First-principles data

We ran DFT-PBEsol on Rb2LiMnF6 [Fm-3m] and found that its net magnetic moment μ is 0.40 μB per atom.
We ran PBE+U on Ni<sub>3</sub>Ga<sub>4</sub>B<sub>3</sub>O<sub>15</sub> [P1] and found that its net magnetic moment μ is 0.12 μB per atom.
When La<sub>2</sub>ScTiO<sub>6</sub> [P4/mmm] (external pressure of 6 GPa) is calculated with DFT-PBE, the net magnetic moment μ is 0.02 μB per atom.
We ran RPBE on HfCoNiSi<sub>2</sub> [I-4m2] ((110) plane strained biaxially by +3.6%, remaining dimensions unchanged) and found that its net magnetic moment μ is 0.16 μB per atom.
We ran DFT-r2SCAN on CoAl (cobalt aluminide) [P-6m2] and found that its net magnetic moment μ is 0.47 μB per atom.
When Fe<sub>5</sub>Co<sub>4</sub>Pt<sub>2</sub>Ni<sub>3</sub> [P4mm] (uniaxial strain ε = +1.5% along [001]) is calculated with DFT-PBE, the net magnetic moment μ is 1.69 μB per atom.
When Fe2PtNi [P4/mmm] is calculated with RPBE, the net magnetic moment μ is 1.69 μB per atom.
We ran PBE+U on RbPbFeF5 [Imma] and found that its net magnetic moment μ is 0.57 μB per atom.
We ran PBE+U on NiCrAlO<sub>4</sub> [Imma] and found that its net magnetic moment μ is 0.00 μB per atom.
We ran LDA (VWN) on ThFe<sub>2</sub> [Fd-3m] (external pressure of 6 GPa) and found that its net magnetic moment μ is 0.98 μB per atom.
We ran DFT-PBEsol on MnNi<sub>2</sub> [I4/mmm] (remark: not the ground state; doubtful) and found that its net magnetic moment μ is 0.26 μB per atom.
We ran DFT-PBE on TaCrCu<sub>6</sub> [P2<sub>1</sub>/m] and found that its net magnetic moment μ is 0.00 μB per atom.
We ran PBEsol+U on Li<sub>2</sub>MnF<sub>5</sub> [C2/c] (uniaxial strain ε = +2% along [010]) (remark: not the ground state) and found that its net magnetic moment μ is 0.50 μB per atom.
We ran DFT-PBE on L10 CoPt (external pressure of 3 GPa) and found that its net magnetic moment μ is 1.10 μB per atom. Measurements on CoPt (P4/mmm) at ambient pressure find a net moment of 1.2 μB/atom.
When MnS<sub>2</sub> (manganese disulfide) [Fd-3m] is calculated with DFT-r2SCAN, the net magnetic moment μ is 0.99 μB per atom.
We ran DFT-PBE on VGe<sub>3</sub> [Pm-3n] (uniaxial strain ε = +0.75% along [111]) and found that its net magnetic moment μ is 0.39 μB per atom.
When Al<sub>2</sub>TaCo<sub>3</sub> [Cm] is calculated with DFT-r2SCAN, the net magnetic moment μ is 0.52 μB per atom.
We ran PW91 on FeCo<sub>2</sub> [C2/m] and found that its net magnetic moment μ is 1.93 μB per atom.
We ran DFT-PBEsol on Fe<sub>2</sub>Pt<sub>3</sub>Ni<sub>3</sub> [Pmmm] and found that its net magnetic moment μ is 1.18 μB per atom.
When Ru<sub>2</sub>PtCuAl<sub>2</sub> [P4mm] is calculated with DFT-PBE (remark: not the ground state), the net magnetic moment μ is 0.24 μB per atom.
We ran DFT-PBE on CoCd5O6 [P3m1] and found that its net magnetic moment μ is 0.26 μB per atom.
When Cr4MnFeB4 [P4/m] is calculated with DFT (LDA), the net magnetic moment μ is 0.22 μB per atom.
We ran DFT-PBE on Ti<sub>4</sub>Cr<sub>2</sub>AlSn<sub>4</sub> [Immm] and found that its net magnetic moment μ is 0.24 μB per atom.
When Ti<sub>3</sub>Ag [Pm-3m] (-1% isotropic strain within the (001) plane) is calculated with DFT-PBE (remark: doubtful), the net magnetic moment μ is 0.22 μB per atom.
We ran DFT-PBE on FePd<sub>2</sub>PtNi<sub>4</sub> [P4mm] (using the FeCo<sub>2</sub>PtNi<sub>4</sub> cell parameters) and found that its net magnetic moment μ is 0.75 μB per atom.
When FePtNi<sub>2</sub> [Pmmm] ((001) plane strained biaxially by +1.6%, remaining dimensions unchanged) is calculated with DFT-r2SCAN, the net magnetic moment μ is 1.24 μB per atom.
We ran MS2 on ZnMn<sub>2</sub>O<sub>4</sub> (zinc manganite) [Imma] and found that its net magnetic moment μ is 0.29 μB per atom.
We ran WC on Ba<sub>3</sub>Mn<sub>2</sub>O<sub>8</sub> (barium manganate(V)) [R-3m] (uniaxial strain ε = +1.5% along [0001]) and found that its net magnetic moment μ is 0.31 μB per atom.
When K2MnCrF7 [Imma] is calculated with DFT-r2SCAN, the net magnetic moment μ is 0.73 μB per atom.
When FeCoNi [P3m1] (uniaxial strain ε = -1.5% along [0001]) is calculated with DFT-PBEsol, the net magnetic moment μ is 1.54 μB per atom. In experiments on unstrained Fe0.333Co0.333Ni0.333 (alloy, Fm-3m), the saturation moment per atom is 1.702 μB (5 K, SQUID magnetometry).
We ran DFT-PBEsol on Sn<sub>2</sub>RuTaO<sub>6</sub> [Fm-3m] and found that its net magnetic moment μ is 0.09 μB per atom.
We ran PBE+U on Li3AgV2F12 [P1] and found that its net magnetic moment μ is 0.11 μB per atom.